{"compound": "ZrWTe₈", "space_group": "P422", "method": "SCAN", "remark": "doubtful: it includes the strain energy of another functional's geometry", "formation energy [eV/atom]": -0.3}
{"compound": "MgZr2O5", "space_group": "Cmcm", "method": "GGA-PBEsol", "remark": "doubtful: it includes the strain energy of another functional's geometry", "formation energy [eV/atom]": -3.3}
{"compound": "ZrTiSi₂", "space_group": "Pm", "method": "rSCAN", "remark": "doubtful: it includes the strain energy of another functional's geometry", "formation energy [eV/atom]": -0.9}
{"compound": "CsPbI3", "space_group": "Pm-3m", "experimental value": "CsPbI3 (Pnma): formation enthalpy = -538.9 kJ/mol (solution calorimetry in DMSO)", "method": "GGA-PBEsol", "formation energy [eV/atom]": -1.2}
{"compound": "MnP-type CrP", "space_group": "Pnma", "experimental value": "formation enthalpy = -124 kJ/mol, or -0.643 eV per atom (give or take 0.044, at 298 K, by chemical transport)", "method": "MACE-MPA-0 (machine-learned potential)", "formation energy [eV/atom]": -0.6}
{"compound": "LaRe2SiC", "space_group": "Cmcm", "method": "r²SCAN+rVV10", "remark": "doubtful: it includes the strain energy of another functional's geometry", "formation energy [eV/atom]": -0.5}
{"compound": "CoCuGeSi", "space_group": "Pm", "method": "GGA-PBEsol", "formation energy [eV/atom]": -0.2}
{"compound": "ZnHfO₃", "space_group": "R3c", "method": "GGA-PBE", "formation energy [eV/atom]": -2.6}